Calculated properties

formula & space group & system & functional & remark & result & experiment \\
\hline
Sb3N5 & Cmcm & (001) surface, 10.4 Å film & PBE & doubtful: it includes the strain energy of another functional's geometry & surface energy 1.36 J/m² & - \\
YSc$_2$N$_3$ & P$\bar{3}$m1, No. 164 & neutral Sc vacancy defect, 24-atom host supercell, chemical potentials taken from the elemental phases & PBEsol & - & formation energy 9.96 eV & - \\
Ga$_2$ScAlP$_4$ & I2$_1$2$_1$2$_1$, No. 24 & - & PBEsol & - & density 3.236 g/cm³; mean distance to the nearest neighbour 2.390 Å; lattice constant a 5.511 Å; lattice constant b 5.581 Å; lattice constant c 22.37 Å; mean distance from Al to its 4 nearest neighbours 2.374 Å & - \\
MgNSe$_3$ & R$\bar{3}$, No. 148 & two-dimensional (2D) nanosheet, 1 layer thick & PBE+D3(BJ) & - & cleavage energy 0.44 J/m² & - \\
Al$_3$PAs$_2$ (11$\bar{2}$0) & P3m1, No. 156 & 4.0 Å thick film & PET-OMAD-S+D3(BJ) (machine-learned potential) & - & surface energy 0.97 J/m² & - \\
CoNi$_3$Si$_8$ & C2/m, No. 12 & - & LDA & - & density of states within about 0.4 eV of the Fermi level 0.231 states/eV per atom & - \\
Ag$_2$Al$_3$ & P$\bar{3}$m1, No. 164 & - & PBEsol & - & calculated band gap 0.00 eV & - \\
Ge$_2$SSe & Pmc2$_1$, No. 26 & two-dimensional (2D) nanosheet, 3 ML & rev-vdW-DF2 & - & mean distance to the nearest neighbour 2.485 Å; height between the outermost atoms 13.40 Å; mean spacing of the layers 5.388 Å & - \\
silica (SiO$_2$) & - & thin (001)-oriented layer, ca. 9 Å thick & PBE & - & electron affinity 4.34 eV & - \\
beta-tungsten diphosphide & - & neutral P vacancy defect (4-fold site), calculated in a cell of 36 atoms & r2SCAN & - & density of states within about 0.4 eV of the Fermi level 0.293 states/eV per atom & - \\
HfMoN$_2$ & P$\bar{6}$m2, No. 187 & neutral C at an interstitial site, 36-atom host supercell, chemical potentials taken from the elemental phases & SevenNet-l3i5 (machine-learned potential) & - & formation energy 2.58 eV & - \\
LiFeP & P4/nmm, No. 129 & Cd incorporated on the Li sublattice, with 12.5% cadmium & PBEsol & - & density of states within about 0.4 eV of the Fermi level 0.436 states/eV per atom & - \\
Fe$_3$WCo$_2$Ni$_2$ & Cmm2, No. 35 & - & LDA & - & magnetic moment 0.86 μB per atom & - \\
Ga$_2$SeS & P$\bar{6}$m2, No. 187 & neutral Se on the Ga site (next to 1 Ga and 3 S), 32-atom host supercell, chemical potentials taken from the elemental phases & PBE+D3(BJ) & - & formation energy 2.68 eV & - \\
GaAlO$_3$ (0001) & R$\bar{3}$, No. 148 & 8.9 Å thick film & HSE06@PBE & - & calculated band gap 5.23 eV & GaAlO3 (alloy, R-3c): band gap = 6.45 eV (film, XPS energy-loss onset) \\
In$_2$AlP$_2$Sb & P3m1, No. 156 & Sn incorporated on the In sublattice (site 3 of 4), 1/12 substitution & PBEsol & - & lattice constant a 4.229 Å; lattice constant c 20.69 Å; mean distance from the doped site to its 4 nearest neighbours 2.603 Å; change in volume per atom 0.717 % & - \\
Ag$_2$In$_3$ (0001) & P$\bar{3}$m1, No. 164 & 11.7 Å thick film & LDA & - & density of states within about 0.2 eV of the Fermi level 0.404 states/eV per atom & - \\
Sc$_2$InN$_3$ (10$\bar{1}$0) & P$\bar{3}$m1, No. 164 & 5.6 Å thick film & r2SCAN & - & mean distance to the nearest neighbour 2.031 Å; distance between the film's outermost nuclei 4.475 Å; shortest distance between two atoms 2.012 Å & - \\
AgAl (11$\bar{2}$0) & R$\bar{3}$m, No. 166 & 10.4 Å thick film & LDA & - & surface energy 1.11 J/m² & - \\
CdZnSSe (11$\bar{2}$0) & P3m1, No. 156 & 8.2 Å thick film & PBE & - & ionization energy 5.89 eV & - \\
SnSi$_2$ & I4$_1$/amd, No. 141 & - & PBEsol & - & volume 24.4 Å³ per atom & - \\
Si$_3$GeC$_2$ (010) & Cc, No. 9 & 10.1 Å thick film & PBE & - & electron affinity 4.75 eV & - \\
LiFeN & P6$_3$mc, No. 186 & - & PET-OMat-S (machine-learned potential) & - & volume 10.7 Å³ per atom & - \\
WMo$_3$Se$_8$ & Pmm2, No. 25 & neutral Se vacancy defect (site 1 of 4), 24-atom host supercell, chemical potentials taken from the elemental phases & rev-vdW-DF2 & - & formation energy 3.04 eV & - \\
MgAg2 & Cmcm & (001) surface, 4.8 Å film & PBE & - & density of states within about 0.2 eV of the Fermi level 0.407 states/eV per atom & - \\
Ge$_3$Si$_3$N$_8$ & C2, No. 5 & B incorporated on the Si sublattice (site 2 of 2), 1/6 substitution & PBE & - & net spin moment of the cell 1 μB; largest spin moment on one atom 0.089 μB & - \\
WMoSe$_2$Te$_2$ & Cm, No. 8 & two-dimensional (2D) nanosheet, 2 ML & r2SCAN & - & electron affinity 3.89 eV & - \\
MgSc$_4$In$_2$HfO$_{12}$ & C2, No. 5 & - & PBE & - & mean distance from Sc to its 4 nearest neighbours 2.045 Å; mean distance from In to its 4 nearest neighbours 2.074 Å & - \\
gallium bismuthide (GaBi) & P4/nmm, No. 129 & (100) surface, 7.0 Å thick film & BLYP & - & density of states within about 0.2 eV of the Fermi level 0.572 states/eV per atom & - \\
PtCu$_2$ & P2$_1$/m, No. 11 & - & SCAN & doubtful: it includes the strain energy of another functional's geometry & formation energy -0.16 eV per atom & - \\
antimony (Sb) & - & thin (0001)-oriented layer, t ≈ 7 Å, outermost Sb atoms replaced with Sn & LDA & - & work function 4.59 eV & - \\
AgZr$_2$ & I4/mmm, No. 139 & - & PBEsol & - & volume 20.6 Å³ per atom & volume = 21.08 Å³/atom (diffraction) \\